Calculated properties

We ran HSE06 on hexagonal Ca$_5$P$_3$O$_{12}$F [P6$_3$/m] and found that its calculated band gap is 7.48 eV.
We ran r²SCAN+rVV10 on monoclinic Hf$_3$ScC$_3$ [P2/m] and found that its calculated band gap is 0.00 eV.
When triclinic BiSn$_{12}$Cd$_6$Mg$_6$P$_{23}$ [P1] is calculated with DD-r²SCANH with spin-orbit coupling, the calculated band gap is 1.61 eV.
We ran DD-r²SCANH with spin-orbit coupling on monoclinic Zr$_2$Sb$_2$O$_7$ [C2/c] and found that its calculated band gap is 3.55 eV.
We ran r2SCAN on monoclinic Hf$_3$La$_2$O$_9$ [C2/c] and found that its calculated band gap is 4.71 eV.
We ran HSE06 on monoclinic AlCuSi$_2$N$_4$ [Pc] and found that its calculated band gap is 3.86 eV.
We ran HSE06 on SrMgPI [P3m1] and found that its calculated band gap is 2.84 eV.
Experiment gives CsAu (Pm-3m) an optical gap of 2.6 eV (optical absorption). We ran HSE06 on CsAu [Pm-3m] and found that its calculated band gap is 1.08 eV.
We ran HSE06 on olivine-type GaYCaO$_4$ and found that its calculated band gap is 5.38 eV.
We ran HSE06 on pyrochlore Mo$_2$Gd$_2$O$_7$ and found that its calculated band gap is 0.65 eV.
Measurements on In0.5Ga0.25Al0.25P (alloy, F-43m) find a band gap of 2.25 eV (disordered alloy, at direct-indirect crossover composition). We ran r²SCAN+rVV10 on ordered In0.5Ga0.25Al0.25P [Pc] and found that its calculated band gap is 1.86 eV.
When trigonal Ga$_2$HgPt$_6$Mg$_3$ [P3] is calculated with r2SCAN, the calculated band gap is 0.00 eV.
When orthorhombic RhBa$_2$HO$_2$ [Immm] is calculated with r2SCAN, the calculated band gap is 0.00 eV.
We ran r2SCAN on triclinic Ba$_{20}$OTe$_{19}$ [P$\bar{1}$] and found that its calculated band gap is 2.04 eV.
When orthorhombic V$_3$Ti$_2$B$_2$N$_3$ [Cmmm] is calculated with r2SCAN, the calculated band gap is 0.00 eV.
We ran DD-r²SCANH with spin-orbit coupling on Li8Ba3Ca3Si4N12 [P2] and found that its calculated band gap is 3.71 eV.
When Ca7Cd4As4Te5 [R-3m] is calculated with G0W0 with spin-orbit coupling, the calculated band gap is 1.56 eV.
When tetragonal Si$_2$PS$_4$ [I$\bar{4}$] is calculated with HSE06, the calculated band gap is 3.70 eV.
In experiments on Al0.5In0.5P (alloy, F-43m), the smallest direct gap is 2.69 eV (film, 5 K). When orthorhombic AlInP$_2$ [Pna2$_1$] is calculated with evGW0, the calculated band gap is 2.83 eV.
When monoclinic TlCsBr$_4$ [P2$_1$/c] is calculated with HSE06, the calculated band gap is 2.84 eV.
When trigonal RuNaK$_2$O$_5$ [P3$_1$] is calculated with HSE06, the calculated band gap is 1.89 eV.
When orthorhombic TcMo$_3$W$_5$Sb [Cmcm] is calculated with r²SCAN+rVV10, the calculated band gap is 0.00 eV.
When Ca2Pd3O5 [Cccm] is calculated with HSE06, the calculated band gap is 1.01 eV.
When triclinic Ga$_7$Sc$_{23}$Pd$_2$O$_{48}$ [P1] is calculated with HSE06, the calculated band gap is 2.23 eV.
We ran HSE06 on tetragonal Sc$_2$RbCsO$_4$ [P4/nmm] and found that its calculated band gap is 5.29 eV.
We ran HSEsol on triclinic SnMg$_7$Ag$_{16}$Ge$_8$Se$_{32}$ [P1] and found that its calculated band gap is 1.11 eV.
We ran DD-RSH-CAM with spin-orbit coupling on RaHfN2 [P4/nmm] and found that its calculated band gap is 2.30 eV.
When rhombohedral AlPt$_2$Ir$_2$Zr$_2$KAs$_2$ [R$\bar{3}$m] is calculated with r2SCAN, the calculated band gap is 0.00 eV.
When trigonal Nb$_6$InBe$_2$O$_{11}$ [P$\bar{3}$m1] is calculated with r2SCAN, the calculated band gap is 0.00 eV.
We ran HSE06 on CaScAl3O7 [Cc] and found that its calculated band gap is 6.16 eV.
When BeS (F-43m) is measured, the band gap is 5.5 eV. We ran HSE06 on zinc blende BeS and found that its calculated band gap is 4.09 eV.
We ran HSE06 on cubic Sn$_{13}$Ge$_4$ [Fd$\bar{3}$m] and found that its calculated band gap is 0.88 eV.